With GFN1-xTB (tight binding), we obtain for CSi3 (P-4m2, no. 115) an elastic constant C44 of 89.36 GPa.
Calculations on Mn3Fe3Ga2C2 (P-4m2) with MACE-MPA-0 (machine-learned potential) yield an elastic constant C44 of 73.17 GPa.
With MACE-MPA-0 (machine-learned potential), we obtain for Sr3VMoO7 (I4mm, no. 107) an elastic constant C44 of 56.04 GPa.
With SevenNet-0 (machine-learned potential), we obtain for ordered Ge0.2Si0.8C (R3m, no. 160) an elastic constant C44 of 101.2 GPa.
With PET-MAD-S 1.6 (machine-learned potential), we obtain for ordered Cu2Sb0.5As0.5 (P4mm, no. 99) an elastic constant C44 of 9.90 GPa.
Calculations on SrCaVO4 (I4mm, no. 107) with CHGNet 0.3.0 (machine-learned potential) yield an elastic constant C44 of 40.41 GPa, a νH of 0.346, a longitudinal sound speed in the polycrystalline material of 5.971 km s⁻¹, a transverse sound velocity vt of the polycrystalline aggregate of 2.898 km s⁻¹ and a ΘD (elastic) of 411.3 K.
Calculations on CsHgSb (P63/mmc) with PBEsol (remark: doubtful) yield an elastic constant C44 of 9.72 GPa, a νH of 0.254, a longitudinal sound speed in the polycrystalline material of 2.553 km s⁻¹, a transverse sound velocity vt of the polycrystalline aggregate of 1.466 km s⁻¹ and a ΘD (elastic) of 142.8 K.
Calculations on Cs2PbCl3I3 (R3m, no. 160) with SevenNet-l3i5+D3(BJ) (machine-learned potential) yield an elastic constant C44 of 3.86 GPa.
With PET-MAD-S 1.6 (machine-learned potential), we obtain for ordered K0.6Na0.4Br (I4/mmm, no. 139) an elastic constant C44 of 7.21 GPa.
Experimentally, unstrained TiN (B1, Fm-3m) has a Debye temperature of 636 K (calorimetric, computed per mole of metal atoms only, low-temperature specific heat). Experimentally, unstrained TiN (Fm-3m) has a Poisson's ratio of 0.222 (ceramic, hot isostatically pressed at 180 MPa, about 99.3% dense, vibrating discs), a longitudinal speed of sound of 9.4 km/s (Brillouin scattering) and a transverse speed of sound of 5.72 km/s (Brillouin scattering). Experimentally, unstrained TiN (cubic, Fm-3m) has a C44 of 163 GPa. Calculations on TiN (Fm-3m, no. 225) (at the lattice parameters of TiC) with LDA yield an elastic constant C44 of 169.0 GPa, a νH of 0.207, a longitudinal sound speed in the polycrystalline material of 9.602 km s⁻¹, a transverse sound velocity vt of the polycrystalline aggregate of 5.839 km s⁻¹ and a ΘD (elastic) of 902.4 K.
With LDA, we obtain for InScSe3 (P63/mmc, no. 194) an elastic constant C44 of 22.92 GPa and a νH of 0.392.
Calculations on LaFeAl2O6 (P4/mmm, no. 123) with MACE-MPA-0 (machine-learned potential) yield an elastic constant C44 of 14.75 GPa.
As measured, Pb (Fm-3m) has a Poisson's ratio of 0.45 (approximate), a longitudinal speed of sound of 1960 m/s (298 K, rolled) and a transverse speed of sound of 0.86 km/s (298 K). As measured, Pb (phase not stated) has a Debye temperature of 88 K (14 to 573 K, calorimetric, fit over the temperature range). Calculations on diamond cubic Pb with r²SCAN+rVV10 yield an elastic constant C44 of 13.72 GPa, a νH of 0.363, a longitudinal sound speed in the polycrystalline material of 2.308 km s⁻¹, a transverse sound velocity vt of the polycrystalline aggregate of 1.069 km s⁻¹ and a ΘD (elastic) of 104.1 K.
Calculations on PdPt3 (R-3m) with MACE-MPA-0 (machine-learned potential) yield an elastic constant C44 of 43.91 GPa, a νH of 0.386, a longitudinal sound speed in the polycrystalline material of 4.045 km s⁻¹, a transverse sound velocity vt of the polycrystalline aggregate of 1.743 km s⁻¹ and a ΘD (elastic) of 234.7 K.
Experiment gives NbAs (I41md) a Debye temperature of 450 K (Weyl semimetal phase, single crystal, calorimetric, thermal relaxation calorimetry). With PBEsol, we obtain for NbAs (I41md, no. 109) an elastic constant C44 of 75.92 GPa, a νH of 0.282, a longitudinal sound speed in the polycrystalline material of 5.969 km s⁻¹, a transverse sound velocity vt of the polycrystalline aggregate of 3.289 km s⁻¹ and a ΘD (elastic) of 421.4 K.
Measurements on As (rhombohedral, R-3m) find a Debye temperature of 285 K. Calculations on simple cubic As with r²SCAN yield an elastic constant C44 of 34.39 GPa, a νH of 0.275, a longitudinal sound speed in the polycrystalline material of 4.946 km s⁻¹, a transverse sound velocity vt of the polycrystalline aggregate of 2.754 km s⁻¹ and a ΘD (elastic) of 337.9 K.